DFT results

## RuCo2GeSi2(110) surface [No. 99], thickness t = 8.1 Å
DFT (r2SCAN) results
remark: doubtful
E_vac − EF: 4.77 eV

## Hf2PtSe3Te3, sheet
DFT (r2SCAN) results
EA: 4.52 eV

## Ag2HgGeSTe3 [Cm]
hybrid DFT (HSE06) results
cell parameter a: 9.028 angstrom
lattice parameter b: 8.775 angstrom
c lattice constant: 7.506 angstrom
D_calc: 6.203 g/cm3
nearest-neighbor distance averaged over all atoms: 2.511 angstrom
⟨dNN⟩ for Ge: 2.191 angstrom

## ordered Ta0.5Nb0.5VNi6 [No. 42]
DFT (PBEsol) results
DOS near EF (about ±0.4 eV): 0.766 states/eV per atom
ΔH_mix relative to TaVNi6 (Pmm2) and NbVNi6 (Pmm2): -0.015 meV atom⁻¹

## ordered Hg0.2Zn0.8S0.2Se0.8 [No. 160], phosphorus substituting for selenium (site 1 of 4), 1 in every 12 substituted
hybrid DFT (HSE06) results
theoretical energy of the lowest unoccupied state relative to the highest occupied state: 0.000 eV

## AuAlSeS [No. 8]
PBEsol+D3(BJ) results
cell volume per atom: 20.1 Å^3/atom

## Sr2Ag5Ga3 [No. 115]
DFT (r2SCAN) results
DOS near EF (about ±0.4 eV): 0.319 states/eV per atom

## Nb4O5 [P42/nmc], F substituting for O (site 1 of 2), 1 in 20
DFT (r2SCAN) results
cell parameter a: 6.669 angstrom
c lattice constant: 4.834 angstrom
average distance from the dopant site to its 4 nearest neighbors: 2.302 angstrom
atomic volume change ΔΩ/Ω0: 0.724 %

## LaZrCu [No. 63]
MACE-MPA-0 (machine-learned potential) results
E_form: -0.05 eV per atom

## GeS [P63mc], sheet, 1 layer
HISS results
theoretical energy gap: 3.56 eV
lab value: GeS (Pnma): band gap = 1.6 eV (nanostructure, 60 layers, absorption edge)

## SrTlO2Br [No. 11]
TASK results
average electron effective mass: 0.87 m_e

## ZrTaNi2Ge4 [P4mm]
PBEsol+DMFT results
highest long-lived on-site d-electron moment in the paramagnetic (PM) phase: 0.146 μB
instantaneous d-shell moment (maximum over sites): 1.001 μB
QP mass enhancement: 1.238

## Sb2AsS2 [No. 12], gallium substituting for arsenic, 25% Ga substitution
PBE0 results
theoretical width of the largest electronic gap close to EF: 1.448 eV
theoretical energy of the lowest unoccupied state relative to the highest occupied state: 1.448 eV

## ordered Ta0.5Nb0.5W [No. 216], zirconium substituting for niobium, 1 in every 8 substituted
DFT (r2SCAN) results
DOS near EF (about ±0.4 eV): 0.725 states/eV per atom

## Sc3AuIn2 [P4/mmm], Ga substituting for In, 1 in 8
WC results
DOS near EF (about ±0.4 eV): 0.828 states/eV per atom

## NbPt5Pd2 [No. 139]
r2SCAN+SOC results
DOS near EF (about ±0.4 eV): 0.803 states/eV per atom